Calculated properties

## Ti2GaC MAX phase, Br dopant on a C site, sublattice concentration 1/8
HSE06 results
density of states within about 0.4 eV of the Fermi energy: 0.326 states/eV per atom

## monoclinic In3AlP3As (Cm), neutral As vacancy (site 2 of 2), 32 atoms per supercell
HSE12 results
theoretical largest energy gap near the Fermi level: 0.929 eV
theoretical highest occupied to lowest unoccupied eigenvalue gap: 0.000 eV

## rhombohedral Ba2SrAg (R3m), neutral Sr vacancy, 28 atoms per supercell
r²SCAN results
average outward displacement of the defect's nearest neighbors: -1.117 angstrom
largest displacement of a host atom: 1.127 angstrom

## Cd2HgTe3 (Imm2), (100) surface, 9.2 Å film
MACE-MPA-0 (machine-learned potential) results
specific surface energy: 0.14 J/m2

## tetragonal Mg2Sc2Pd5Pt7 (I-42m)
PBEsol results
volume per atom: 15.1 Å3/atom

## monoclinic HgZnS2 (Cm)
r²SCAN results
hole effective mass (harmonic mean over directions): 0.270 m₀

## cubic LuB12 (Fm-3m), (001) face, thickness t = 11.1 Å
PET-OMat-S (machine-learned potential) results
specific surface energy: 3.43 J/m2

## KSnFBr2 (P21/m)
rVV10 results
electron band mass: 0.52 m₀

## La2ZnPtO6 (R-3), (11-20) surface, 11.4 Å film
PBEsol results
electron affinity (EA): 4.81 eV

## monoclinic CoTeI (C2/m), two-dimensional structure, 3 layers thick
rVV10 results
electron affinity (EA): 4.59 eV

## Ga2AlPAs2 (C2), Ge substituting for Ga (next to 3 As and 1 P), 1 in 12
r2SCAN+SOC results
remark: doubtful: it includes the strain energy of another functional's geometry
substitutional energy: 1.73 eV

## cubic LiMgPtSb (F-43m), neutral antisite Pt on the Sb sublattice, 32 atoms per supercell
LAK results
density of states within about 0.4 eV of the Fermi energy: 0.188 states/eV per atom

## tetragonal scheelite BiVO4, Ni dopant on a Bi site, sublattice concentration 1/4
HSE06 results
remark: doubtful: the moment doesn't fit the electron count, so bands are partly filled on this k-mesh
theoretical largest energy gap near the Fermi level: 2.919 eV
theoretical highest occupied to lowest unoccupied eigenvalue gap: 0.000 eV
total spin magnetic moment of the cell: 2.25 μ_B
largest local spin magnetic moment μ_spin: 1.738 μ_B

## tetragonal LiAl3In2S4Se4 (P-4)
r²SCAN results
electron band mass: 0.26 m₀

## HfS2 (R-3m), sheet, 3 layers
optB88-vdW results
theoretical Eg: 1.20 eV
lab value: bulk HfS2 (1T, CdI2-type, P-3m1): band gap = 1.99 eV (300 K, optical absorption)

## tetragonal Nb2Rh (I4/mcm), (101) face, thickness t = 4.0 Å
r²SCAN results
average nearest-neighbour interatomic distance: 2.502 angstrom
slab thickness d between the centres of the outermost atoms: 2.028 angstrom
closest atom–atom distance: 2.458 angstrom

## Ni5GeSi (P4/mmm), Al substituting for Ge, 1 in 4
r²SCAN results
substitutional energy: -0.62 eV

## rhombohedral Na2TcI6 (R-3), S dopant on an I site, sublattice concentration 1/24
vdW-DF results
density of states within about 0.4 eV of the Fermi energy: 0.744 states/eV per atom

## Nb4W3Mo4, (110) film, about 9 Å thick (on the ordered crystal's own axes), with Ta for the outermost W
LDA results
density of states within about 0.2 eV of the Fermi energy: 0.783 states/eV per atom

## rhombohedral Fe3Ga2 (R-3m), (10-11) face, thickness t = 12.5 Å
r²SCAN results
WF: 4.42 eV

## monoclinic O2I (P2_1/c), neutral native O interstitial, 24 atoms per supercell
r2SCAN+D3(BJ) results
largest displacement of a host atom: 0.379 angstrom

## Nb2FeGa3 (P63/mmc), (10-10) surface, 4.4 Å film
HSE06 results
density of states within about 0.2 eV of the Fermi energy: 0.394 states/eV per atom
DOS spin polarization near EF: 42.26 %
largest local spin magnetic moment μ_spin: 2.681 μ_B

## orthorhombic GdVO3, (100) face, thickness t = 8.4 Å
HSE06 results
remark: not the ground state
ionization energy: 4.43 eV

## orthorhombic SrAg2In5 (Immm)
HSE06 results
theoretical Eg: 0.00 eV

## monoclinic MgPb4S5 (C2/m), Sb dopant on a Pb site (site 1 of 2), sublattice concentration 1/12
HSE06 results
theoretical largest energy gap near the Fermi level: 0.465 eV
theoretical highest occupied to lowest unoccupied eigenvalue gap: 0.000 eV

## MgSc3In2, (110)-cut slab, ≈8-Å-thick layer
PBEsol results
density of states within about 0.2 eV of the Fermi energy: 1.337 states/eV per atom

## monoclinic CaMgAuAl (C2/m), (110) face, thickness t = 8.1 Å
r²SCAN results
average nearest-neighbour interatomic distance: 2.687 angstrom
slab thickness d between the centres of the outermost atoms: 6.771 angstrom
closest atom–atom distance: 2.497 angstrom

## Heusler ZrCo2Al, (110) face, thickness t = 4.2 Å
PBEsol results
WF: 3.98 eV

## tetragonal PdNiCu4 (P4/mmm)
PBEsol results
remark: without LO-TO splitting
highest phonon wavenumber at q = 0 (without LO–TO splitting): 274 1/cm

## Ga3Al4P7 (R3), neutral P-on-Al antisite (site 2 of 2), 28-atom cell, from the pure elements
PBEsol+D3(BJ) results
remark: doubtful: it includes the strain energy of another functional's geometry
defect formation energy: 2.96 eV

## rhombohedral Hf3Zr3TiN8 (R-3m), neutral N vacancy (6-fold site), 60-atom supercell, referenced to the pure elements
r2SCAN+SOC results
remark: doubtful: it includes the strain energy of another functional's geometry
defect formation energy: 4.32 eV

## tetragonal TiPd8 (I4/mmm), (001) face, thickness t = 5.8 Å
PBEsol results
WF: 4.93 eV